Simulation summary

* Ca3AsCl3 (Pm-3m, cubic): AFQMC on cohesion (with the RPA's size correction) cohesive energy by AFQMC 4.071 eV per atom, share of the cohesive energy that comes from correlation 26 %
* rocksalt calcium monosulfide (Fm-3m, cubic): r²SCAN volume 23.1 Å³ per atom [expt.: volume = 23.03 Å³/atom (diffraction)]
* (211) Zr4MnCu surface (I422, tetragonal): r²SCAN surface energy 1.65 J/m²
* barium magnesium tetrafluoride (C2/c, monoclinic): r²SCAN net moment 0.00 μB per atom
* Fe5Si (P-3m1, trigonal): r²SCAN volume 11.5 Å³ per atom
* Nb2FeB2 (P4/mbm), (301) surface: r²SCAN surface energy 3.30 J/m²
* FeCo5Ge3 (P63/mcm, hexagonal): r²SCAN bulk modulus 189 GPa
* (10-13) UPt3 surface (P63/mmc, hexagonal): r²SCAN surface energy 1.61 J/m²
* SrCr10O15 (Cmce, orthorhombic): r2SCAN+U shear modulus 85 GPa, Young's modulus 219 GPa
* ZnAlSbTe (P3m1, trigonal): GW (G0W0 from HSE06) theoretical band gap 1.83 eV
* PbCrO(BO3) (Pnma, orthorhombic): r2SCAN+U bulk modulus 87 GPa
* V3CAs (Cmcm, orthorhombic): GGA-PBEsol net moment 0.00 μB per atom
* (0001) LiFeAlH6 surface (P63, hexagonal), no spin: r²SCAN (remark: may be polar) surface energy 0.70 J/m²
* ZrCoSn (P-62m), (10-11) surface: r²SCAN surface energy 1.67 J/m²
* Ba2P2TeO9 (P-1): diffusion Monte Carlo on cohesion (with LDA's fixed nodes) cohesive energy by diffusion Monte Carlo 5.23 eV per atom
* ScNi4Sn (F-43m, cubic): r²SCAN energy of formation -0.38 eV per atom
* ScZr3N4 (C2/m, monoclinic): r²SCAN energy of formation -2.02 eV per atom
* 1T-chromium ditelluride (P-3m1, trigonal): r2SCAN+rVV10 energy of formation -0.36 eV per atom
* Sm3Co2Ge3 (Cmcm, orthorhombic): GGA-PBEsol (remark: 4f levels left out) theoretical band gap 0.00 eV
* Mg3HfCu8 (P3m1, trigonal): r²SCAN theoretical band gap 0.00 eV
* Ti3NbIn2C2 (P3m1, trigonal), double counting: fixed, bands: pbesol, kelvin: 600: PBEsol+DMFT at 600 K with a fixed double counting, paramagnetic paramagnet's gap by DMFT 0.0 eV, mass enhancement by DMFT 1.10, electronic heat capacity coefficient γ by DMFT, per formula unit 5.5 mJ/(mol K²), paramagnet's largest lasting local moment along one axis by DMFT 0.10 μB, largest instantaneous local moment along one axis by DMFT 1.70 μB
* GdCr2Ge2C (P4/mmm, tetragonal): r²SCAN net moment 0.00 μB per atom
* Ti3AlN (Pm-3m): r²SCAN shear modulus 28 GPa, Young's modulus 81 GPa
* monoclinic scandium oxide fluoride: r²SCAN volume 11.4 Å³ per atom [expt.: volume = 11.46 Å³/atom (diffraction)]